Simulation summary

- Ni2 Se1 Te1, two-dimensional (2D) nanosheet: RPBE electronic DOS in a window of about ±0.2 eV centered on the Fermi energy 1.361 states/eV per atom
- B1 GeC: r2SCAN electronic DOS in a window of about ±0.2 eV centered on the Fermi energy 0.387 states/eV per atom, average Fermi velocity 7.165 10⁵ m/s
- TaNbC (P2/m), +1% biaxial strain in the (001) plane, other dimensions held: PBE electronic DOS in a window of about ±0.2 eV centered on the Fermi energy 0.307 states/eV per atom
- C3 Ge2 Si3 Sn2 (No. 156), +1.5% biaxial strain in the (0001) plane: LDA electronic DOS in a window of about ±0.2 eV centered on the Fermi energy 0.166 states/eV per atom
- Ir1 Pt3 Si4 (No. 6), +2.4% biaxial strain in the (010) plane, other dimensions held: PBE electronic DOS in a window of about ±0.2 eV centered on the Fermi energy 0.267 states/eV per atom, energy difference ΔE with respect to the unstrained lattice 21.54 meV/atom, avg. in-plane stress (+ = tension) 8.852 GPa
- Au1 I1 O4 (No. 121): r2SCAN+D3(BJ) electronic DOS in a window of about ±0.2 eV centered on the Fermi energy 0.156 states/eV per atom
- Hf1 N3 Nb2 (No. 164): PBE+rVV10L electronic DOS in a window of about ±0.2 eV centered on the Fermi energy 0.418 states/eV per atom
- NbW3Mo2 (Amm2): r2SCAN electronic DOS in a window of about ±0.2 eV centered on the Fermi energy 0.416 states/eV per atom
- SrMnSi (P4/nmm), on the lattice of CaMnSi: PBEsol electronic DOS in a window of about ±0.2 eV centered on the Fermi energy 0.915 states/eV per atom, spin polarisation in the vicinity of the Fermi level -19.15 %, maximum spin magnetic moment on a single atom 1.803 μ_B
- Ge1 Si2 Sn1 (No. 156): rVV10 electronic DOS in a window of about ±0.2 eV centered on the Fermi energy 0.121 states/eV per atom
- C2 Ge1 Si1 (No. 25): revPBE electronic DOS in a window of about ±0.2 eV centered on the Fermi energy 0.255 states/eV per atom, average Fermi velocity 7.599 10⁵ m/s
- rock-salt ZrN (Fm-3m), +0.75% biaxial strain in the (001) plane: r2SCAN electronic DOS in a window of about ±0.2 eV centered on the Fermi energy 0.328 states/eV per atom, average Fermi velocity 10.32 10⁵ m/s, energy difference ΔE with respect to the unstrained lattice 2.401 meV/atom, avg. in-plane stress (+ = tension) 4.437 GPa
- Ba1 O2 S1 Sn1 (No. 123), at 4 GPa: PBE (remark: doubtful) electronic DOS in a window of about ±0.2 eV centered on the Fermi energy 0.073 states/eV per atom
- hexagonal TaB₂, +3.38% shear strain between [11-20] and [1-100]: PBE electronic DOS in a window of about ±0.2 eV centered on the Fermi energy 0.343 states/eV per atom, average Fermi velocity 8.500 10⁵ m/s, energy difference ΔE with respect to the unstrained lattice 7.396 meV/atom, τ_shear 7.440 GPa
- Hf1 N3 Ta2 (No. 174): SCAN electronic DOS in a window of about ±0.2 eV centered on the Fermi energy 0.217 states/eV per atom
- Re1 S1 Te1 (No. 187), at 6 GPa: PBE+D3(BJ) electronic DOS in a window of about ±0.2 eV centered on the Fermi energy 0.725 states/eV per atom, spin polarisation in the vicinity of the Fermi level 15.16 %
- rock-salt AgF (No. 225), -1% biaxial strain in the (110) plane: AM05 (remark: doubtful) electronic DOS in a window of about ±0.2 eV centered on the Fermi energy 0.188 states/eV per atom
- Hf1 Nb1 O6 Pb2 (No. 123): PBE electronic DOS in a window of about ±0.2 eV centered on the Fermi energy 0.383 states/eV per atom
- Se4 Sn3 Te2 (No. 12), at 1.5 GPa: PBE (remark: doubtful) electronic DOS in a window of about ±0.2 eV centered on the Fermi energy 0.121 states/eV per atom
- NiCu (Pm-3m): LDA (remark: doubtful) electronic DOS in a window of about ±0.2 eV centered on the Fermi energy 1.256 states/eV per atom
- rock-salt VN (No. 225): TPSS electronic DOS in a window of about ±0.2 eV centered on the Fermi energy 0.833 states/eV per atom, average Fermi velocity 4.261 10⁵ m/s
- Pb1 Te2 Zn1 (No. 160), on the lattice of HgZnTe2: PBE (remark: doubtful) electronic DOS in a window of about ±0.2 eV centered on the Fermi energy 0.070 states/eV per atom
- B5 Nb2 Ta2 W1 (No. 166): PBEsol electronic DOS in a window of about ±0.2 eV centered on the Fermi energy 0.251 states/eV per atom
- Sn1 Zn5 (No. 155): WC electronic DOS in a window of about ±0.2 eV centered on the Fermi energy 0.266 states/eV per atom
- Ti2 W3 (No. 12): PBEsol electronic DOS in a window of about ±0.2 eV centered on the Fermi energy 1.102 states/eV per atom
- WTe2, sheet, +0.75% biaxial strain in its plane: PW91 electronic DOS in a window of about ±0.2 eV centered on the Fermi energy 0.158 states/eV per atom
- Mo1 N2 Ti1 (No. 187), +1% uniaxial strain along [0001]: LDA electronic DOS in a window of about ±0.2 eV centered on the Fermi energy 0.448 states/eV per atom
- In1 Pt1 Y1 (No. 189): WC electronic DOS in a window of about ±0.2 eV centered on the Fermi energy 0.666 states/eV per atom
- Sn1 Te4 Ti1 (No. 10), +2% uniaxial strain along [010]: PBE+D3(BJ) electronic DOS in a window of about ±0.2 eV centered on the Fermi energy 0.555 states/eV per atom, energy difference ΔE with respect to the unstrained lattice 2.174 meV/atom, tension-positive uniaxial stress 1.196 GPa
- Sb1 Te3 (No. 160), at 4 GPa: PBEsol electronic DOS in a window of about ±0.2 eV centered on the Fermi energy 0.612 states/eV per atom, average Fermi velocity 8.261 10⁵ m/s
- Cu1 O1 (No. 131), at 4 GPa: PBE electronic DOS in a window of about ±0.2 eV centered on the Fermi energy 0.554 states/eV per atom, average Fermi velocity 2.990 10⁵ m/s
- Fe1 O6 Pb2 Ta1 (No. 123), +5.4% shear strain between [110] and [001]: r2SCAN (remark: not the ground state) electronic DOS in a window of about ±0.2 eV centered on the Fermi energy 0.101 states/eV per atom, spin polarisation in the vicinity of the Fermi level -56.50 %, maximum spin magnetic moment on a single atom 4.025 μ_B [lab value: unstrained Fe1 O6 Pb2 Ta1 (alloy, R3m): ordered moment 3.08 μB (for Fe, 10 K, neutron powder diffraction)]